compound; space group; system; method; result; experimental value
Fe8H3; Pbam; -; PBEsol; cell volume per atom 7.8 Å³/atom; -
monoclinic RbMn2P2H; C2/m; -; a test of r2SCAN's magnetic order (no splitting calculated); average altermagnetic spin splitting (HSE06) 0.000 eV; -
orthorhombic Ni6CuBe2; Immm; -; r2SCAN; "largest site-resolved magnetic moment 0.43 μB; Js 0.29 T; absolute DOS spin polarization at EF 54 %; energetic preference for ferromagnetism over the lowest-lying alternative ordering 15 meV per magnetic atom"; -
orthorhombic tetrachloromethane (CCl4); Cmcm; -; r2SCAN+D4; total magnetic moment per atom 0.00 μB/atom; -
Ra11VO13; P4/mmm; -; r2SCAN+U; "crystal density 8.48 g cm⁻³; formation energy with respect to competing phases 23 meV/atom"; -
orthorhombic KMnFeS3; C222_1; -; r2SCAN; total magnetic moment per atom 0.00 μB/atom; -
hexagonal La3EuSb2Te3; P6_3/mcm; -; PBE; cell volume per atom 30.8 Å³/atom; -
tetragonal VRe2Ga; P4/mmm; ISPIN = 1; r2SCAN; cell volume per atom 14.0 Å³/atom; -
Nd4Cu3ReO12; Pmmn; -; r2SCAN; cell volume per atom 14.4 Å³/atom; -
rhombohedral Zr2Co11; R-3m; -; PBE; cell volume per atom 12.7 Å³/atom; -
orthorhombic strontium nickelate (SrNiO3); Pnma; -; HSE06; computed energy gap 3.26 eV; -
monoclinic MnFe3F12; C2/c; -; r2SCAN+U; "crystal density 3.72 g cm⁻³; formation energy with respect to competing phases 14 meV/atom"; -
K2MnVF6; R-3; -; r2SCAN+rVV10; cell volume per atom 14.0 Å³/atom; -
anti-CdCl2-type diyttrium carbide; -; -; PBE; total magnetic moment per atom 0.13 μB/atom; -
orthorhombic LaZn2; Imma; -; r2SCAN; total magnetic moment per atom 0.00 μB/atom; -
orthorhombic thallium calcium bromide (TlCaBr3); Pnma; -; HSEsol; formation energy from the elements -1.70 eV per atom; -
monoclinic sulphur dichloride (SCl2); P2_1; -; r2SCAN+D4; crystal density 2.13 g cm⁻³; -
rhombohedral KTaTe2; R-3m; -; r2SCAN; total magnetic moment per atom 0.00 μB/atom; -
calcite-type scandium borate; R-3c; -; PBEsol; isochoric thermal pressure coefficient γV at 300 K calculated with PBEsol 2.49 MPa/K; -
trigonal CsFe(SO4)2; P-3; -; HSE06; "lowering of the HSE06 energy gap when all spins are set parallel 0.03 eV; HSE06 band gap Eg for ferromagnetic ordering 3.69 eV"; -
orthorhombic CsCo2F7; Pbam; -; r2SCAN; total magnetic moment per atom 0.00 μB/atom; -
La3CuGeS7; P63; -; r2SCANh; computed energy gap 2.68 eV; band gap = 2.57 eV (hexagonal, approximate)
tetragonal Li3RuZn2; P4/mmm; -; r2SCAN; bulk modulus 25 GPa; -
tetragonal Ta4MoC5; I4/m; compare: mixture; RPBE against the same mixture; E_RPBE(compound) − E_RPBE(competing-phase mixture) 55 meV/atom; -
hexagonal Ni6BeSi2; P-62m; -; PBE; "crystal density 7.32 g cm⁻³; energy of cohesion 5.05 eV per atom; Fermi-level density of states 0.70 per eV per atom"; -
orthorhombic TaW3B2; Fmm2; -; r2SCAN; cell volume per atom 12.6 Å³/atom; -
monoclinic manganese(II) metaphosphate (MnP2O6); C2; -; PBE; "crystal density 2.67 g cm⁻³; formation energy with respect to competing phases -18 meV/atom; energy of cohesion 5.29 eV per atom"; MnP2O6 (amorphous): density = 2.92 g/cm³ (melt-quenched glass)
rhombohedral SrGe2Br6; R3; -; vdW-DF-cx; total magnetic moment per atom 0.00 μB/atom; -
ilmenite-type magnesium metagermanate; R-3; -; PBE; total magnetic moment per atom 0.00 μB/atom; -
triclinic Li10Fe5Cr7O26; P1; -; r2SCAN+U; formation energy from the elements -2.07 eV per atom; -
tetragonal calcium thioaluminate (CaAl2S4); I-4; -; HSE06; computed min. direct gap 5.11 eV; CaAl2S4 (Fddd): optical gap = 4.83 eV (at 13 K, by optical absorption, on a single crystal)
L10 VIr; -; -; PBE; "shear modulus μ 125.3 GPa; Young's modulus E 326 GPa"; -